Simulation summary

Calculations on the yttrium carbide YC (#63) with LDA yield a V/N of 15.2 Å³/atom.
Calculations on ordered Hg0.4Zn0.6S0.8Se0.2 (#160) with HSE06 yield a calculated lowest direct bandgap of 1.312 eV.
With PET-OMAD-S (machine-learned potential), we obtain for the scandium tantalum oxide ScTaO4 (#119) (uniaxial ε_[001] = -2.25%, ε⊥ = 0) a lowest zone-center optical phonon frequency (negative if imaginary) of 111.5 cm⁻¹.
With HSE06, we obtain for intermetallic Mg2NiAl3 (#194) a calculated E_gap of 0.00 eV.
Calculations on SrHOI (#186) (-3% biaxial strain in (0001), no Poisson relaxation) with r2SCAN yield a static dielectric constant of 6.6.
With LDA, we obtain for ordered Cs0.5K0.5HBr2 (#97) a calculated lowest direct bandgap of 4.282 eV.
Calculations on Ge3P4 (#159) with HSE06 yield a calculated E_gap of 1.20 eV.
Calculations on intermetallic LiPd2Cu9 (#164) with HSE06 yield a bulk elastic modulus of 117 GPa.
Calculations on TiS2 (C2/m) with evGW0@r2SCAN yield a calculated lowest direct bandgap of 1.135 eV.
With RS-DDH, we obtain for KSeO2Br (#11) a calculated lowest direct bandgap of 2.873 eV.
Calculations on ordered In0.5Ga0.5N (#166) (at 6 GPa) with PBEsol yield a calculated lowest direct bandgap of 0.750 eV. Experimentally, In0.5Ga0.5N (alloy, wurtzite, P63mc) has a band gap of 1.75 eV (film, 295 K, optical absorption).
Calculations on intermetallic ZrNi3 (#69) with PET-OMat-S (machine-learned potential) yield a V/N of 13.1 Å³/atom. Experimentally, ZrNi3 (P63/mmc) has a volume of 13.13 Å³/atom (diffraction).
With r2SCAN+SOC, we obtain for intermetallic SrPt2Ag3 (#191) a calculated E_gap of 0.00 eV.
Calculations on Pt3Se4TeS (#8) with optB88-vdW yield an E_form of -0.39 eV per atom.
Calculations on intermetallic SrPdAu4 (#187) with PET-OMat-S (machine-learned potential) yield a lowest zone-center optical phonon frequency (negative if imaginary) of 48.11 cm⁻¹.
With r2SCAN-L, we obtain for intermetallic AlZn3 (#166) (+1.5% equibiaxial strain in (0001)) a V/N of 15.2 Å³/atom.
With PET-OMAD-S (machine-learned potential), we obtain for intermetallic TiNbGa2 (#123) an elastic constant C44 of 104.0 GPa and a Voigt-Reuss-Hill Poisson ratio ν_VRH of 0.303.
Calculations on ordered In0.25Al0.75P0.5As0.5 (#160) (at 6 GPa) with HSE06 yield a calculated lowest direct bandgap of 2.807 eV.
Calculations on the indium nitride In5N4 (#166) with rVV10 yield a lowest zone-center optical phonon frequency (negative if imaginary) of 41.83 cm⁻¹.
With r2SCAN, we obtain for Y5SbAs4 (Immm) a lowest zone-center optical phonon frequency (negative if imaginary) of 71.89 cm⁻¹.
With r2SCAN, we obtain for the hafnium niobium molybdenum oxide HfNb2MoO6 (#146) a lowest zone-center optical phonon frequency (negative if imaginary) of 64.96 cm⁻¹.
With HSE06, we obtain for the strontium magnesium oxide Sr2Mg3O5 (#71) (uniaxial strain ε = -0.8% along [001]) (remark: without LO-TO splitting) a highest-frequency Γ mode without LO–TO splitting of 628 cm⁻¹.
With HSE06, we obtain for Na4OBrI (#107) a lattice constant a of 4.588 Å, a c-axis length of 15.58 Å, a mass per unit volume of 3.187 g cm⁻³ and an average distance from each atom to its closest neighbor of 2.525 Å.
Calculations on the scandium zirconium nitride ScZr2N3 (#71) with PBEsol (remark: without LO-TO splitting) yield a highest-frequency Γ mode without LO–TO splitting of 542 cm⁻¹.